Calculated properties

Calculations on orthorhombic Na$_{2}$TiCl$_{4}$ (sodium titanium chloride) (Pbam) with PBE yield a formation energy per atom of -1.64 eV/atom.
Calculations on rhombohedral La$_{2}$CuBr (lanthanum copper bromide) (R$\bar{3}$m) with r²SCAN yield a cell volume per atom of 29.7 Å³ per atom.
With r²SCAN, we obtain for NbRhPb (F-43m) a crystal density of 10.95 g/cm³, a formation energy ΔE$_{cp}$ relative to the most competing phases of 41 meV atom⁻¹ and an E$_{coh}$ per atom of 5.14 eV/atom.
Calculations on IrAl5 (I4/mcm) with PBE yield a net magnetization of 0.00 μ_B/atom.
With r²SCAN+U, we obtain for monoclinic WCoSr2O6 (P2_1/c) a modulus of elasticity in shear of 65 GPa and a Young's modulus of 170 GPa.
Calculations on monoclinic BiBrISb (C2/m) with r²SCAN+rVV10 yield a formation energy per atom of -0.42 eV/atom.
With r²SCAN, we obtain for hexagonal CGe$_{3}$V$_{5}$ (P6$_{3}$/mcm) a crystal density of 7.04 g/cm³, a formation energy ΔE$_{cp}$ relative to the most competing phases of 21 meV atom⁻¹, an E$_{coh}$ per atom of 5.20 eV/atom and a DOS at the Fermi level of 0.60 per eV per atom.
Calculations on orthorhombic Nb$_{3}$Co$_{4}$B$_{7}$ (niobium cobalt boride) (Cmcm) with r²SCAN yield a cell volume per atom of 9.2 Å³ per atom. Measurements on Nb3Co4B7 (Cmcm) find a volume of 9.40 Å³/atom (diffraction).
With r²SCAN, we obtain for orthorhombic LiRhGe (lithium rhodium germanide) (Pnma) a cell volume per atom of 15.6 Å³ per atom.
With r²SCAN, we obtain for monoclinic GdGeRe$_{4}$Si (P2/m) a modulus of elasticity in shear of 104 GPa and a Young's modulus of 274 GPa.
Calculations on rhombohedral ClNbS (R3m) with LAK yield a calculated LAK meta-GGA bandgap E$_{g}$ of 0.62 eV.
With r²SCAN+rVV10, we obtain for Sb2O3 (P321) a cell volume per atom of 22.0 Å³ per atom. In the lab, Sb2O3 (Fd-3m) shows a volume of 17.17 Å³/atom (diffraction).
With r²SCAN+rVV10, we obtain for triclinic In(OH)$_{2}$F·H$_{2}$O (P$\bar{1}$) a cell volume per atom of 9.5 Å³ per atom.
With r²SCAN, we obtain for cubic Sr$_{2}$NiFeO$_{6}$ (strontium nickel iron oxide) (Fm$\bar{3}$m) a crystal density of 5.85 g/cm³, a formation energy ΔE$_{cp}$ relative to the most competing phases of 68 meV atom⁻¹, an E$_{coh}$ per atom of 5.04 eV/atom and a DOS at the Fermi level of 0.33 per eV per atom.
Calculations on hexagonal Zr$_{3}$Co$_{3}$Ga$_{3}$H$_{2}$ (zirconium cobalt gallium hydride) (P$\bar{6}$2m) with r²SCAN yield a cell volume per atom of 13.0 Å³ per atom.
With PBE, we obtain for hexagonal O$_{4}$PTl$_{3}$ (P6$_{3}$) a cell volume per atom of 22.6 Å³ per atom.